Computed values

HSE gives BeZn2Te3 (space group Imm2) a calculated bandgap of 2.8 eV.

r²SCAN predicts that Au<sub>2</sub>Ga<sub>2</sub>S<sub>3</sub>Se (space group No. 5) has a lowest zone-center optical phonon frequency (negative if imaginary) of 39.26 cm-1.

DFT-LDA predicts that RuSn<sub>2</sub> (space group No. 140) (remark: doubtful: it includes the strain energy of another functional's geometry) has a heat of formation of -0.2 eV per atom.

BEEF-vdW gives MnRh<sub>2</sub>Ga (space group No. 225) (ε_[001] = -1.5%, uniaxial) a DOS near E<sub>F</sub> (about ±0.2 eV) of 0.681 states/eV per atom, an average band velocity magnitude at E<sub>F</sub> of 2.352 10⁵ m/s, a spin polarization ratio near the Fermi energy of 74.98 %, a largest single-site spin moment (m<sub>max</sub>) of 3.548 Bohr magnetons, an elastic strain energy of 1.686 meV per atom and a longitudinal stress in uniaxial tension (+) or compression (−) of -2.531 GPa.

GGA-PBEsol gives CuBiW<sub>2</sub>O<sub>8</sub> (space group No. 1) ((001) plane strained biaxially by -0.5%) a calculated bandgap of 1.2 eV. Experimentally, unstrained CuBiW2O8 (P1) has a band gap of 1.97 eV (powder, band-edge photoluminescence).

DFT-LDA predicts that Sn<sub>2</sub>Si<sub>2</sub>CGe<sub>3</sub> (space group No. 38) (ε = -4.5% along [001], all other strain components zero) (remark: doubtful: the k-mesh, or the interpolation on it, may be too coarse) has a DOS near E<sub>F</sub> (about ±0.2 eV) of 0.148 states/eV per atom.

MACE-MPA-0 (machine-learned potential) predicts that LaPtSi (space group No. 43) has a largest normal-mode wavenumber at the simulation cell's Brillouin-zone center of 288.0 cm-1.

MS2 gives GaAl2P2Sb (space group I-4m2) (+1% biaxial strain in the (001) plane) an elastic strain energy of 1.733 meV per atom and a half-trace of the in-plane stress tensor (compression negative) of 1.184 GPa.

MS1 gives TiMoSeTe3 (space group P3m1) a DOS near E<sub>F</sub> (about ±0.2 eV) of 0.217 states/eV per atom.

r²SCAN predicts that IrPt (space group Pmma) (on the lattice of CoPt) has a calculated bandgap of 0.0 eV.

r²SCAN predicts that Na2TeBr6 (space group Fm-3m) has a calculated bandgap of 2.0 eV.

GGA-PBEsol predicts that Ba<sub>4</sub>HfSnO<sub>8</sub> (space group No. 65) has a largest normal-mode wavenumber at the simulation cell's Brillouin-zone center of 756.7 cm-1, a formation energy referenced to the I4/mmm phases of Ba<sub>2</sub>SnO<sub>4</sub> and Ba<sub>2</sub>HfO<sub>4</sub> of -6.005 meV per atom, a hole effective mass (harmonic mean over directions) of 1.912 m₀, a shear modulus (VRH average) of 58.80 GPa, a modulus of elasticity (Hill average) of 150.9 GPa and a Poisson's ratio (Hill) of 0.283.